Calculated properties

rhombohedral KSn6Ge24MoTe32 (R3m) by r2SCAN+rVV10 (remark: the magnetic order is undecided) => magnetic moment 0.05 μB/atom
rhombohedral potassium bismuth sulfide (R-3m) by r2SCAN+rVV10 => calculated density 4.84 g/cm^3, energy above the convex hull of competing phases -74 meV/atom, cohesive energy per atom 3.36 eV/atom
tetragonal MgZnSi2P4 (I-4) by HSE => calculated minimum direct energy gap 2.01 eV, calculated density 2.80 g/cm^3, energy above the convex hull of competing phases 13 meV/atom
rhombohedral YSbI6 (R3) by r2SCAN+rVV10 => atomic volume 41.8 Å3/atom
Hf3N4 (Imma) by r²SCAN => calculated density 10.61 g/cm^3, energy above the convex hull of competing phases 16 meV/atom, cohesive energy per atom 7.32 eV/atom; vs experimental value: Hf3N4 (cubic (c-Hf3N4), I-43d): density = 13.06 g/cm³
tetragonal barium cyanamide (I4/mcm) by r²SCAN => calculated density 4.51 g/cm^3, energy above the convex hull of competing phases -430 meV/atom, cohesive energy per atom 5.75 eV/atom; vs experimental value: BaCN2 (orthorhombic, Pn21a or Pnma): density = 3.11 g/cm³ (single crystal, X-ray density, X-ray diffraction)
rhombohedral UZrC2 (R-3m), neutral vacant carbon site (VC), C-rich conditions by r²SCAN => E_form 1.79 eV
Sr3GeO (Pnma) by HSE => calculated band gap E_g 0.74 eV
trigonal TlZr4Te5 (P3m1) by r2SCAN+rVV10 => elongation of the equilibrium crystal habit 1, Wulff shape flatness 2.24, area fraction of the dominant facet family in the Wulff shape 53 %, weighted surface energy γ̄ (Wulff shape) 0.67 J m-2, energy of formation of a 5 nm nanocrystal -0.792 eV/atom, sphericity Ψ of the equilibrium particle shape 0.81
tetragonal Y2Zn6Th2O6S7 (P-4m2) by r²SCAN => magnetic moment 0.00 μB/atom
orthorhombic AgAl3AsPS2 (Pmc2_1), carriers: holes by HSE06 with spin-orbit coupling where it matters, at 300 K => valence-band DOS effective mass m_d* from HSE06 1.08 m0
SiC (P63/mmc) by r²SCAN => atomic volume 10.5 Å3/atom; vs experimental value: SiC (R3m): volume = 10.35 Å³/atom (diffraction)
monoclinic RuRh (C2/m) by r²SCAN => calculated density 12.44 g/cm^3, energy above the convex hull of competing phases 21 meV/atom, cohesive energy per atom 5.86 eV/atom, N(E_F) 1.14 per eV per atom
orthorhombic CsCuMo3O10 (Pnma) by r2SCAN+U => calculated density 4.61 g/cm^3, energy above the convex hull of competing phases 1 meV/atom
GeSbO3(AsO4) (P-1) by r2SCAN+rVV10 (remark: or more) => effective hole mass m_h* along the direction of largest mass 50 m0
CuTi6N3S6 (P-31m), (0001) surface by r²SCAN => work function Φ 4.98 eV
NaAu3Hf2O6 (C2/m) by r²SCAN => bulk modulus K 112 GPa
hexagonal Cd2Hf5N4 (P6_3/mmc) by r²SCAN => atomic volume 14.3 Å3/atom
cubic Pt3Al (Pm-3m) by r²SCAN => E_f -0.72 eV/atom; vs experimental value: Pt3Al (P4/mbm): formation enthalpy = -280 kJ/mol (quoted from the de Boer 1988 and Pretorius 1991 compilations)
tetragonal Mn11Pd21 (P4/mmm) by r²SCAN => E_f -0.44 eV/atom
CaY10HfON11 (P4/mmm) by r2SCAN+rVV10 => atomic volume 14.2 Å3/atom
DyAl2Si2 (P-3m1) by r2SCAN+rVV10 => shear modulus 48 GPa, Young's modulus E 122 GPa
triclinic Ti28Au12Si2C21(001) surface (P1) by the study of adsorption in HSE06 (starting from r2SCAN's structures) (remark: on one of two sides that nearly tie) => HSE06 ΔE_ads(Cl) -1.17 eV
hexagonal CsBC8(0001) surface (P6_3/mmc) by r²SCAN => work function Φ 1.07 eV